r²SCAN gives Ga2InS4 (Fd-3m, no. 227) a volume of 20.8 Å³/atom.
r²SCAN predicts that La2Ti2O7 (C2/m) has a volume of 16.5 Å³/atom. Measurements on La2Ti2O7 (P21) find a volume of 12.65 Å³/atom (diffraction).
r2SCAN+rVV10 predicts that CdC6O2N10H8 (Fdd2) has a volume of 10.6 Å³/atom. Experimentally, it has a volume of 11.56 Å³/atom (293 K, diffraction).
r²SCAN predicts that Ag3O (P-31m, no. 162) has a volume of 15.3 Å³/atom. When it is measured, the volume is 15.16 Å³/atom (diffraction).
r²SCAN gives Pt3Pd2Sm (P6/mmm, no. 191) a volume of 18.1 Å³/atom.
rev-vdW-DF2 gives GaPdBa2 (R3m, no. 160) a volume of 37.1 Å³/atom.
r²SCAN gives SnInCuS4 thiospinel (Imma, no. 74) a volume of 20.8 Å³/atom.
r²SCAN predicts that Nb2C (Pbcn, no. 60) has a volume of 14.0 Å³/atom.
GGA-PBEsol predicts that Rh3Er2Si (R-3m, no. 166) has a volume of 16.5 Å³/atom.
r²SCAN predicts that Ni3In4 (C2/m) has a volume of 17.9 Å³/atom.
GGA-PBEsol predicts that Hf3BN2 (Cmcm, no. 63) has a volume of 11.8 Å³/atom.
GGA-PBEsol predicts that TaSnS2 (P63/mmc, no. 194) has a volume of 20.4 Å³/atom. Measurements on it find a volume of 20.49 Å³/atom (diffraction).
r²SCAN predicts that Pt2Ba3O7 (Cc, no. 9) has a volume of 16.2 Å³/atom.
r2SCAN+rVV10 gives Ca2Sb2Te5 (P-3m1) a volume of 32.7 Å³/atom.
r²SCAN predicts that Sc4PbTe3 (I4/mmm, no. 139) has a volume of 25.8 Å³/atom.
r2SCAN+U gives VTiLiO4 (P43, no. 78) a volume of 10.4 Å³/atom.
r²SCAN predicts that Zn3Mg2SeS4 (Cmc21, no. 36) has a volume of 21.4 Å³/atom.
r²SCAN predicts that SrAu2S2 (I41/amd) has a volume of 24.4 Å³/atom.
rev-vdW-DF2 gives MgGa2SnN4 (Pmn21) a volume of 12.8 Å³/atom.
r²SCAN gives NiMgGe2O6 (C2/c, no. 15) a volume of 10.8 Å³/atom.
r2SCAN+rVV10 gives CdHgAsBr (Pmma, no. 51) a volume of 30.4 Å³/atom.
r²SCAN predicts that BeCdSe2 (I-42d, no. 122) has a volume of 22.2 Å³/atom.
r2SCAN+rVV10 gives BiAsTe3 (P21/m, no. 11) a volume of 32.8 Å³/atom.
r²SCAN gives Y3Ni4B4C3 (I4/mmm) a volume of 11.5 Å³/atom. As measured, Y3Ni4B4C3 (I4/mmm) has a volume of 11.59 Å³/atom (diffraction).
r2SCAN+rVV10 predicts that In2SiTe6 (C2/c, no. 15) has a volume of 37.4 Å³/atom.
r²SCAN gives BiIn8As7 (F-43m, no. 216) a volume of 29.7 Å³/atom.
HSE gives WYB4 (Pbam, no. 55) a volume of 10.5 Å³/atom.
r2SCAN+rVV10 gives Sr3BO3As (P63/mmc, no. 194) a volume of 19.4 Å³/atom.
r²SCAN predicts that AlZn3Tb4 (Pmmm, no. 47) has a volume of 22.9 Å³/atom.
HSE predicts that Ba6ZrS8 (Fm-3m) has a volume of 32.9 Å³/atom.
r²SCAN gives Sn3Tl2Au (Cm, no. 8) a volume of 28.0 Å³/atom.
r²SCAN gives κ-FeW4Zr9 a volume of 20.3 Å³/atom.